With HSE06 hybrid DFT, we obtain for CuF6Rb (R-3) (lattice fixed to that of RbAuF6) a calculated band gap of 2.63 eV.

With mBEEF, we obtain for NiTiO3 (R32) (-4.5% biaxial strain in the (0001) plane) (remark: not the ground state) a net moment of 0.40 μB/atom. In experiments on unstrained NiTiO3 (R-3), the saturation moment per atom is 0.446 μB (in a saturating field, 1.5 K, pulsed-field magnetisation).